DFT results

| Crystal | Symmetry | System | Functional | Remark | Result | measured |
|---|---|---|---|---|---|---|
| ClINbSe₂ | P1̄ | - | r2SCAN+D3(BJ) | - | theoretical widest DOS gap near the Fermi level E_F 1.173 eV; theoretical HOMO-LUMO gap 1.173 eV | - |
| Br₆Fr₂ScTl | Fm3̄m | Tlᵢ⁰, supercell of 30 atoms | RS-DDH | - | theoretical widest DOS gap near the Fermi level E_F 2.851 eV; theoretical HOMO-LUMO gap 0.964 eV; cell spin magnetic moment 1 Bohr magnetons; maximum spin magnetic moment on a single atom 0.284 Bohr magnetons | - |
| Cu₄La₄O₄SSe₃ | P4mm | V_O⁰, supercell of 32 atoms | LDA | - | theoretical widest DOS gap near the Fermi level E_F 0.694 eV; theoretical HOMO-LUMO gap 0.401 eV | - |
| ordered Ga₀.₃₇₅Al₀.₆₂₅P₀.₂₅As₀.₇₅ | R3m | V_As⁰ (site 3 of 6), supercell of 48 atoms | HSE06 | - | theoretical widest DOS gap near the Fermi level E_F 0.487 eV; theoretical HOMO-LUMO gap 0.000 eV | - |
| GaPSe3Te | P1 | - | HSE06 | - | theoretical widest DOS gap near the Fermi level E_F 1.806 eV; theoretical HOMO-LUMO gap 1.806 eV | - |
| In₃SSe₂ | C2/m | - | HSE06+D3(BJ) | - | theoretical widest DOS gap near the Fermi level E_F 1.825 eV; theoretical HOMO-LUMO gap 1.825 eV | - |
| AsBe₃Cd₁₂Se₁₄ | I4̄ | - | r2SCAN | - | theoretical widest DOS gap near the Fermi level E_F 1.114 eV; theoretical HOMO-LUMO gap 0.000 eV | - |
| In3Ga5P5As3 | Pmm2 | - | r2SCAN-L | - | theoretical widest DOS gap near the Fermi level E_F 0.801 eV; theoretical HOMO-LUMO gap 0.801 eV | - |
| scheelite-type O₄VY | I4₁/a | Ta_V, 1 in every 4 substituted | HISS | - | theoretical widest DOS gap near the Fermi level E_F 5.425 eV; theoretical HOMO-LUMO gap 5.425 eV | undoped O4VY (I41/amd): band gap = 3.5 eV |
| Pb₃SSe₅Sn₃ | P3m1 | Sb_Sn (site 2 of 3), 1 in every 12 substituted | HSE06 | - | theoretical widest DOS gap near the Fermi level E_F 0.478 eV; theoretical HOMO-LUMO gap 0.000 eV | - |
| S₈Sn₃Ti | C2/m | Cr_Sn (site 1 of 2), 1 in every 6 substituted | HSE06 | doubtful: the moment doesn't fit the electron count, so bands are partly filled on this k-mesh | theoretical widest DOS gap near the Fermi level E_F 0.580 eV; theoretical HOMO-LUMO gap 0.000 eV; cell spin magnetic moment 2.5 Bohr magnetons; maximum spin magnetic moment on a single atom 3.025 Bohr magnetons | - |
| stishovite (SiO2) | P42/mnm | V substituting for Si, 1 in 16 | HSE06 | - | theoretical widest DOS gap near the Fermi level E_F 3.291 eV; theoretical HOMO-LUMO gap 3.291 eV; cell spin magnetic moment 1 Bohr magnetons; maximum spin magnetic moment on a single atom 0.856 Bohr magnetons | undoped SiO2 (P42/mnm): optical gap = 8.75 eV (single crystal, 290 K, optical absorption threshold) |
| CaO₄V₂ | I4₁/amd | - | HSE06 | - | theoretical widest DOS gap near the Fermi level E_F 2.499 eV; theoretical HOMO-LUMO gap 2.499 eV; maximum spin magnetic moment on a single atom 1.649 Bohr magnetons | CaO4V2 (Pnma): optical gap = 0.07 eV (onset of optical conductivity, optical conductivity from reflectivity); CaO4V2 (antiferromagnetic low-temperature phase, P21/c): ordered moment = 1.06 μB (for V, neutron powder diffraction) |
| BCl₂CsO₃Zn₂ | R32 | N_O, 1 in every 12 substituted | DSH | doubtful | theoretical widest DOS gap near the Fermi level E_F 6.385 eV | - |
| AlB₂N₃ | - | 2D sheet | WC | - | theoretical widest DOS gap near the Fermi level E_F 3.949 eV; theoretical HOMO-LUMO gap 3.949 eV | - |
| ordered W₀.₇₅Mo₀.₂₅Se₁.₅Te₀.₅ | Imm2 | Mo_W⁰ (next to 6 Se), supercell of 24 atoms | TM | - | theoretical widest DOS gap near the Fermi level E_F 0.787 eV; theoretical HOMO-LUMO gap 0.787 eV | - |